Simulation summary

Calculations on wurtzite InP [P63mc] with PBEsol yield a calculated width of the largest electronic gap close to EF of 0.657 eV and a calculated electronic gap between occupied and empty levels of 0.657 eV. When InP (P63mc) is measured, the band gap is 1.42 eV (nanostructure, 300 K, photoluminescence).